Simulation summary

* CoPt<sub>3</sub> [Pm-3m, #221]: optB86b-vdW+SOC electronic DOS in a window of about ±0.4 eV centered on the Fermi energy 1.377 states/eV per atom, highest spin magnetic moment among all atomic sites 1.872 Bohr magnetons, largest absolute orbital contribution to an atom's magnetic moment 0.067 Bohr magnetons; vs experiment: ordered moment = 1.64 μB (L1_2 ordered, for Co, bulk, chemically ordered, polarized neutron scattering)
* RbNaO6 [C2/m]: GGA-PBEsol (remark: without LO-TO splitting) highest optical phonon frequency at Γ 1335 cm⁻¹
* Heusler LuPd<sub>2</sub>Sn, +1.5% [001]/[110] shear strain: vdW-DF-cx calculated band gap 0.00 eV; vs experiment: unstrained LuPd2Sn (Fm-3m): band gap = 0 eV (a metal, no gap)
* MnCo<sub>2</sub>Zn<sub>4</sub> [R-3m, #166], in the MnCo<sub>2</sub>Al<sub>4</sub> lattice: PBEsol+DMFT largest local d moment surviving at long times in the paramagnet 3.379 Bohr magnetons, largest instantaneous d-shell magnetic moment 3.543 Bohr magnetons
* ordered In<sub>0.25</sub>Ga<sub>1.25</sub>Al<sub>0.5</sub>O<sub>3</sub> [P1, #1]: GGA-PBEsol (remark: doubtful) harmonic average of the effective mass of holes over crystal directions 2.598 m0
* Si4GeSn3 [Cm], -2% uniaxial strain along [100]: PBEsol+SOC electronic DOS in a window of about ±0.2 eV centered on the Fermi energy 0.046 states/eV per atom
* Al<sub>3</sub>PAsSb [Cm, #8], under 1.5 GPa pressure: PET-OMAD-S (machine-learned potential) isotropic average of the lattice thermal conductivity tensor at 300 K 26.15 W m⁻¹ K⁻¹, average lattice thermal conductivity of the isotopically pure crystal at 300 K 26.49 W m⁻¹ K⁻¹
* Pd<sub>2</sub>Si [Fm-3m, #225]: rSCAN electronic DOS in a window of about ±0.2 eV centered on the Fermi energy 0.566 states/eV per atom, average Fermi velocity 5.896 10⁵ m/s, ΔE relative to P-62m 75.41 meV atom⁻¹
* Pb<sub>7</sub>S<sub>5</sub>Se<sub>2</sub> [R-3m, #166]: PET-OMAD-S (machine-learned potential) volume per atom 26.5 Å3/atom
* K<sub>2</sub>CaCdBiSb [I2<sub>1</sub>2<sub>1</sub>2<sub>1</sub>, #24]: GGA-PBEsol formation energy from the elements -0.60 eV per atom
* TiMo3S4Te4 [P3m1], +0.5% uniaxial strain along [11-20]: HSE06+D3(BJ) electronic DOS in a window of about ±0.4 eV centered on the Fermi energy 0.186 states/eV per atom, total energy per atom referenced to zero strain 0.139 meV atom⁻¹, uniaxial stress (+ tensile, − compressive) 0.627 GPa
* NaN<sub>3</sub> [R-3m, #166]: optB86b-vdW volume per atom 14.4 Å3/atom
* ordered Cs<sub>0.5</sub>RbNa<sub>1.5</sub>P [R-3m, #166], in the CsRb<sub>2</sub>Na<sub>3</sub>As<sub>2</sub> lattice: HSE (remark: without LO-TO splitting) highest optical phonon frequency at Γ 286 cm⁻¹
* Ta<sub>2</sub>AuZn [Cmm2, #35]: TM electronic DOS in a window of about ±0.2 eV centered on the Fermi energy 0.598 states/eV per atom, average Fermi velocity 4.786 10⁵ m/s
* FeB-type TiSi [Pnma, #62]: r²SCAN bulk resistivity at room temperature 20.8 μΩ·cm; vs experiment: resistivity = 63 μΩ cm (orthorhombic)
* K<sub>2</sub>N<sub>2</sub>Cl [C2/m, #12]: DFT-LDA volume per atom 21.1 Å3/atom
* Cs<sub>3</sub>AuCl<sub>2</sub> [I4/mmm, #139]: HSE D<sub>calc</sub> 4.010 g/cm³, nearest-neighbor distance averaged over all atoms 3.521 Å, cell length a 5.068 Å, unit-cell edge length c 21.50 Å, average Cl-site bond length (6 nearest neighbors) 3.570 Å
* W4Ti2C3Si3 [P3m1]: DFT-LDA volume per atom 12.3 Å3/atom
* Pt<sub>2</sub>Cu<sub>5</sub>Ni [I4/mmm, #139], (100) biaxial strain, ε = +1%: HSEsol (remark: doubtful: the average over energy may be far from the value at the Fermi level itself, and can even change the other way) electronic DOS in a window of about ±0.2 eV centered on the Fermi energy 0.347 states/eV per atom
* GaAl<sub>3</sub>P<sub>3</sub>N [Pmm2, #25]: PET-OMAD-S (machine-learned potential) minimum optical phonon frequency ω<sub>min</sub> at the Γ point (imaginary modes negative) 90.98 cm⁻¹
* TaPtS<sub>3</sub>Se [P3m1, #156]: r²SCAN+rVV10 calculated band gap 0.00 eV
* ZnTe [F-43m], -1.5% biaxial strain in the (001) plane, other dimensions held: GGA-PBEsol total energy per atom referenced to zero strain 4.525 meV atom⁻¹, mean in-plane stress (negative in compression) -1.792 GPa
* Cd5STe4 [Imm2]: Stillinger-Weber (force field) volume per atom 31.9 Å3/atom
* ScAg<sub>3</sub>As<sub>2</sub>O<sub>8</sub> [C2/m, #12]: r²SCAN (remark: doubtful) harmonic average of the effective mass of holes over crystal directions 3.643 m0